Calculated properties

NbSSe, two-dimensional (2D) nanosheet by PET-OMat-S (machine-learned potential) -> in-plane ⟨Y_2D⟩ 61.12 N/m
trigonal Cd2HgS2Se (P3m1) by Stillinger-Weber (force field) -> lowest ω_opt(Γ) (< 0 if imaginary) 57.69 cm⁻¹
TiS2, two-dimensional (2D) nanosheet by TPSS -> ionization potential 5.83 eV
cubic NaSrNbBiO6 (F-43m), on the lattice of NaBaNbBiO6 by r2SCAN -> mean nearest-neighbour (NN) spacing 2.200 angstrom, average of the 12 shortest interatomic distances from the Sr site 2.961 angstrom
rhombohedral ordered PbZr0.5Ti0.5O3 (R3m) by B3LYP -> calculated minimum direct band gap 4.330 eV
trigonal VSnS2Se2 (P3m1), -0.8% biaxial strain in the (0001) plane by r2SCAN+D3(BJ) -> net spin moment 0.17 μ_B/atom
orthorhombic Pb2WO5 (Pnma) by PBEsol (remark: doubtful: it includes the strain energy of another functional's geometry) -> formation enthalpy -1.71 eV/atom
RuO2 (P42/mnm), +2.4% biaxial strain in the (001) plane by MACE-MPA-0 (machine-learned potential) -> volume 11.2 Å³/atom; vs measured: unstrained RuO2 (P42/mnm): volume 10.46 Å³/atom (diffraction)
trigonal ordered PbGe0.5Sn0.5 (P3m1), at 3 GPa by r2SCAN -> volumetric change -6.666 %
perovskite Ti3AlN by MACE-MPA-0+D3(BJ) (machine-learned potential) -> lowest ω_opt(Γ) (< 0 if imaginary) 208.3 cm⁻¹
orthorhombic ordered Al0.75In0.25P (Amm2), +2.25% uniaxial strain along [100] by HSE06@PBE -> calculated minimum direct band gap 2.245 eV
orthorhombic ZnTiO3 (Pna21), -1.5% biaxial strain in the (001) plane by rigid-ion Morse (force field) (remark: doubtful) -> lowest ω_opt(Γ) (< 0 if imaginary) 65.41 cm⁻¹